Computed values

At the GGA-PBEsol level, Sc4PtNi2Al (space group R-3m, rhombohedral) (-0.5% biaxial strain in the (0001) plane) shows a calculated energy band gap of 0.00 eV. In the lab, Mn2Ga2S5 (P-3m1) shows a band gap of 1.58 eV (powder, diffuse reflectance). According to HSE06, Mn2Ga2S5 (space group P-3m1, trigonal) (spins alternating (11-20) planes) has a calculated energy band gap of 1.26 eV. According to LDA, C14H10In2Cl4O4 (space group P-1, triclinic) has a calculated energy band gap of 3.14 eV. According to SCAN, Cr2B3 (space group Cmcm, orthorhombic) has a calculated energy band gap of 0.00 eV. At the optB88-vdW level, CsCl-type InLa (space group Pm-3m, cubic) shows a calculated energy band gap of 0.00 eV. According to HSE06, Ga7N2As3Sb2 (space group R3m) (at 1 GPa) has a calculated energy band gap of 0.00 eV. As measured, Cu2ZnSnSe4 (I-4) has a band gap of 1.0 eV (direct). According to LAK, Cu2ZnSnSe4 (space group I-42m) has a calculated energy band gap of 0.20 eV. According to HSE12, In2Ga2BAs5 (space group I-4m2, tetragonal) has a calculated energy band gap of 0.88 eV. According to LDA, Ba2Cu2Cd2Te5 (space group P1, triclinic) (P1 order with 59% unlike pairs) has a calculated energy band gap of 0.72 eV. According to HSE06, CaAsF (space group Cmcm, orthorhombic) has a calculated energy band gap of 0.00 eV. At the ωB97X level, AlB2N2P (space group P3m1) (at 6 GPa) shows a calculated energy band gap of 5.49 eV. At the HSE06 level, Co6Mg3Al2Si (space group Immm, orthorhombic) shows a calculated energy band gap of 0.00 eV. According to LDA, PdTeO3 (space group P21/m, monoclinic) (+2% biaxial strain in the (001) plane, other dimensions held) has a calculated energy band gap of 0.54 eV. According to TM, Fe3Sn (space group P63/mmc, hexagonal) (+1% biaxial strain in the (10-10) plane) has a calculated energy band gap of 0.00 eV. At the HSE12 level, TiCuSiP (space group P4/nmm) (on the lattice of ZrCuSiP) shows a calculated energy band gap of 0.00 eV. At the v2-sregTM level, Co3Al2Se6 (space group R3) (spins up-up-down) (remark: doubtful: the gap is so narrow that the bands may be crossed or inverted) shows a calculated energy band gap of 0.14 eV. According to HSE06, CsTl2NbSe4 (space group I-42m, tetragonal) has a calculated energy band gap of 3.00 eV. Experiment gives unstrained SrCuO2 (phase not stated) an optical gap of 1.8 eV. According to PBEsol+SOC, infinite-layer SrCuO2 (space group P4/mmm, tetragonal) (-0.75% uniaxial strain along [001]) has a calculated energy band gap of 0.00 eV. Measurements on BaCu2GeS4 (P3121) find a band gap of 2.47 eV (powder). According to HSE06, BaCu2GeS4 (space group I-42m) has a calculated energy band gap of 2.07 eV. At the LDA level, Hf2CoSi2 (space group C2/m, monoclinic) (+1.5% biaxial strain in the (001) plane) shows a calculated energy band gap of 0.00 eV. At the r²SCAN level, Ge7C (space group P-43m, cubic) shows a calculated energy band gap of 0.00 eV. At the HSE06 level, CdFe3O4 (space group R-3m) (remark: doubtful) shows a calculated energy band gap of 1.32 eV. According to MN12-SX, Zr5AlC2 (space group P-6m2, hexagonal) has a calculated energy band gap of 0.00 eV. At the LDA level, CsInSnF6 (space group P312) shows a calculated energy band gap of 3.65 eV.